DFT results

GFN1-xTB (tight binding) gives tetragonal Cu3Br2I (I4/mmm) a shear modulus (Hill average) of 25.30 GPa, a Young's modulus (Hill average) of 67.68 GPa, an elastic constant C11 of 99.94 GPa, an elastic constant C12 of 55.61 GPa and an elastic constant C13 of 48.71 GPa.
PET-OMat-S (machine-learned potential) gives cubic dicobalt phosphide (Fm-3m) a shear modulus (Hill average) of 112.4 GPa, a Young's modulus (Hill average) of 288.0 GPa, an elastic constant C11 of 438.0 GPa, an elastic constant C12 of 110.4 GPa, an elastic constant C44 of 86.95 GPa and a Poisson's ratio (Hill average) of 0.281.
MACE-MPA-0 (machine-learned potential) gives orthorhombic calcium orthogermanate (Pbam) a shear modulus (Hill average) of 68.21 GPa, a Young's modulus (Hill average) of 172.8 GPa, a Poisson's ratio (Hill average) of 0.267, a longitudinal speed of sound in a polycrystal of 7.157 km/s, a transverse speed of sound in a polycrystal of 4.035 km/s and an elastic Debye temperature of 579.3 K.
PET-OMAD-S (machine-learned potential) gives zinc-blende boron nitride a shear modulus (Hill average) of 337.3 GPa, a Young's modulus (Hill average) of 772.9 GPa, an elastic constant C11 of 708.0 GPa, an elastic constant C12 of 191.6 GPa, an elastic constant C44 of 403.3 GPa and a Poisson's ratio (Hill average) of 0.146. In the lab, it shows a shear modulus of 399 GPa (zincblende, single crystal, Brillouin scattering), a Young's modulus of 900 GPa (cubic), a C11 of 820 GPa (cubic, 298 K), a C12 of 190 GPa (cubic (c-BN)), a C44 of 480 GPa and a Poisson's ratio of 0.15 (cubic).
SevenNet-0 (machine-learned potential) predicts that monoclinic ordered MgIn0.5Al1.5O4 (Cm) has a shear modulus (Hill average) of 63.97 GPa, a Young's modulus (Hill average) of 169.6 GPa, a Poisson's ratio (Hill average) of 0.326, a longitudinal speed of sound in a polycrystal of 7.764 km/s, a transverse speed of sound in a polycrystal of 3.946 km/s and an elastic Debye temperature of 596.6 K.
SevenNet-l3i5 (machine-learned potential) gives monoclinic Y4SbO4Cl (C2/m) a shear modulus (Hill average) of 24.13 GPa and a Young's modulus (Hill average) of 65.00 GPa.
PET-OMat-S (machine-learned potential) predicts that cubic MnCo2Ga (Fm-3m) (constrained to the MnCo2Sb lattice) has a shear modulus (Hill average) of 49.75 GPa, a Young's modulus (Hill average) of 121.2 GPa, an elastic constant C11 of 110.7 GPa, an elastic constant C12 of 52.20 GPa, an elastic constant C44 of 71.02 GPa and a Poisson's ratio (Hill average) of 0.218.
SevenNet-l3i5 (machine-learned potential) predicts that rhombohedral Li4In2PbSn (R-3m) has a shear modulus (Hill average) of 8.78 GPa, a Young's modulus (Hill average) of 24.00 GPa, an elastic constant C11 of 42.76 GPa, an elastic constant C12 of 23.71 GPa, an elastic constant C13 of 22.89 GPa and an elastic constant C33 of 46.23 GPa.
SevenNet-0 (machine-learned potential) predicts that delafossite copper aluminum oxide (R-3m) has a shear modulus (Hill average) of 70.27 GPa, a Young's modulus (Hill average) of 184.4 GPa, an elastic constant C11 of 252.0 GPa, an elastic constant C12 of 73.59 GPa, an elastic constant C13 of 90.39 GPa and an elastic constant C33 of 556.1 GPa.
r²SCAN gives cubic silver niobate (Fd-3m) a shear modulus (Hill average) of 60.09 GPa, a Young's modulus (Hill average) of 156.8 GPa, an elastic constant C11 of 197.6 GPa, an elastic constant C12 of 101.6 GPa and an elastic constant C44 of 69.84 GPa.
SevenNet-0 (machine-learned potential) gives AgCuSn2 (P-3m1) a shear modulus (Hill average) of 9.06 GPa, a Young's modulus (Hill average) of 26.10 GPa, an elastic constant C11 of 81.01 GPa, an elastic constant C12 of 77.14 GPa, an elastic constant C13 of 60.49 GPa and an elastic constant C33 of 105.2 GPa.
PET-OMAD-S (machine-learned potential) gives tetragonal ordered Sc0.5Ga0.5N (P4/mmm) a shear modulus (Hill average) of 151.1 GPa, a Young's modulus (Hill average) of 368.4 GPa, an elastic constant C11 of 462.0 GPa, an elastic constant C12 of 57.30 GPa, an elastic constant C13 of 140.9 GPa and an elastic constant C33 of 363.8 GPa.
PET-OMat-S (machine-learned potential) gives antiperovskite Sc3BIn (Pm-3m) a shear modulus (Hill average) of 47.20 GPa, a Young's modulus (Hill average) of 117.3 GPa, an elastic constant C11 of 149.2 GPa, an elastic constant C12 of 39.26 GPa, an elastic constant C44 of 42.64 GPa and a Poisson's ratio (Hill average) of 0.242.
optB88-vdW predicts that Sn4Se3S (Pm-3m) (on the lattice of Pb4Se3S) has a shear modulus (Hill average) of 25.98 GPa, a Young's modulus (Hill average) of 64.00 GPa, an elastic constant C11 of 97.15 GPa, an elastic constant C12 of 11.11 GPa, an elastic constant C44 of 18.30 GPa and a Poisson's ratio (Hill average) of 0.232.
PET-OMat-S (machine-learned potential) predicts that trigonal GeVCSn (P3m1) has a shear modulus (Hill average) of 14.51 GPa, a Young's modulus (Hill average) of 40.53 GPa, an elastic constant C11 of 80.33 GPa, an elastic constant C12 of 46.99 GPa, an elastic constant C13 of 83.15 GPa and an elastic constant C33 of 132.2 GPa.
PET-MAD-S 1.6 (machine-learned potential) predicts that orthorhombic BGaAlP3 (Imm2) has a shear modulus (Hill average) of 68.57 GPa, a Young's modulus (Hill average) of 167.8 GPa, a Poisson's ratio (Hill average) of 0.224, a Vickers hardness (empirical estimate) of 10.35 GPa, a longitudinal speed of sound in a polycrystal of 7.739 km/s and a transverse speed of sound in a polycrystal of 4.617 km/s.